CsHgTlCl6 (P312, no. 149) (+2% uniaxial strain along [11-20]) was studied in AM05, where its mean electron effective mass equals 0.89 m_e. Within r2SCAN, TiSi2-type titanium digermanide (+3% uniaxial strain along [010]) is found to have a lattice constant a of 5.035 Å, a lattice constant b of 8.881 Å, a lattice constant c of 8.708 Å, a density of 6.588 g/cm³, a mean distance to the nearest neighbour of 2.616 Å and a shortest distance from Ge to its first shell of neighbours of 2.616 Å. Experimentally, TiGe2 (Fddd) has a = 8.618, b = 5.037, c = 8.796 Å (powder XRD, on the paper's own axes). Experimentally, unstrained TiGe2 (TiSi2 type, Fddd) has a density of 6.69 g/cm³ (X-ray). Within SCAN+rVV10, CrSeS (P3m1, no. 156) is found to have a density of states within about 0.2 eV of the Fermi level of 0.482 states/eV per atom, a mean Fermi velocity of 4.433 10⁵ m/s, a spin polarisation near the Fermi level of 52.98 % and a largest spin moment on one atom of 2.754 μB. MnFe8Pd2Ni (Pmm2, no. 25) (-1.2% uniaxial strain along [001]) was studied in r2SCAN, where its computed band gap equals 0.0 eV. Within PBEsol, Cs2SnCl2At2 (I4/mmm, no. 139) is found to have a volume of 42 Å³/atom. Within SOGGA, Ge5TeSe4 (C2/m) (at 3 GPa) is found to have a volume of 21 Å³/atom. Na2H2Te (C2/c) was studied in AM05 (remark: without LO-TO splitting), where its highest zone-center phonon frequency equals 3845 cm-1. NiAgAu2In2 (P3m1) was studied in HSEsol, where its computed band gap equals 0.0 eV.